crystal	symmetry	system	method	remark	computed smallest valence-to-conduction band gap at the same k-point [eV]	expt.
PbI2	-	two-dimensional crystal	PBE0@PBE	-	4.297	-
ordered In0.25Al0.75N	Cm	uniaxially strained by -0.5% along [001]	HSE06@PBE	-	3.505	-
ordered Zr0.5Ti0.5O2	Cmmm	(001)-plane biaxial strain: -1%	PBEsol	-	2.212	unstrained Zr0.5Ti0.5O2 (alloy, Pbcn): band gap 3.65 eV (diffuse reflectance at room temperature)
BaSr2Ti3O9	P-3m1	(0001)-plane biaxial strain: +2%	WC	-	1.899	-
Mg4HfSiO8	C2/m	-	SCAN	-	4.123	-
Sc2InAlO6	R3	-	HSE03	-	5.018	-
BAlN2	P-6m2	-	HSE06@PBE	-	3.679	-
ordered Sc0.5In0.5N	C2/m	(001)-plane biaxial strain: +1%	PBE	-	1.270	-
NaCO2	P21/c	uniaxially strained by -1% along [010]	GLLB-SC	-	5.812	-
hexagonal GaS	-	-	GW (G₀W₀@PBE)	-	2.673	smallest direct gap 3.1 eV (hexagonal layered)
4H-SiC	P63mc	-0.5% biaxial strain in the (0001) plane	LDA	-	3.312	unstrained SiC (3C, F-43m): smallest direct gap 5.8 eV (X5v-X1c critical point transition, assigned with band calculation, reflectivity)
Sc3Y2N5	I4/mmm	with the lattice vectors of Sc3In2N5	r2SCAN	-	0.355	-
Y3Al2InN6	P31m	-	LAK	-	1.870	-
PbZnSSe	Pmm2	-	optB86b-vdW	doubtful: the gap is so narrow that the bands may be crossed or inverted	0.520	-
YIn2GaO6	P-6m2	-	GW (G₀W₀@PBE)	-	2.509	-
LuGe2TaO6	Fm-3m	-	PBE	-	1.241	-
cubic BAs	-	-	GFN1-xTB (tight binding)	-	3.499	smallest direct gap 4.12 eV (298 K, ellipsometry)
CdSiCS	P3m1	-1% uniaxial strain along [0001]	GW (G₀W₀@PBEsol)	-	1.990	-
HgZnSSe	P3m1	-	HSE06@PBE	-	1.270	-
Sr2PbO4	I4/mmm	at 4 GPa	PBE	-	1.854	Sr2PbO4 (orthorhombic Pbam) at ambient pressure: band gap 1.75 eV (powder, 300 K, UV-Vis diffuse reflectance)
BaPbZr2O6	P4/mmm	uniaxially strained by -1.5% along [110]	PBEsol	-	3.443	-
ZrSnS4	P3m1	+4.5% shear strain between [1-100] and [0001]	HSE06@PBE	-	2.490	-
PbFCl	F-43m	-	AM05	-	4.168	PbFCl (P4/nmm): band gap 5.2 eV (single crystal, reflection spectroscopy)
monoclinic HfO2	P21/c	-	PBE0@PBE	-	6.707	smallest direct gap 5.61 eV (monoclinic, powder, 300 K, diffuse reflectance)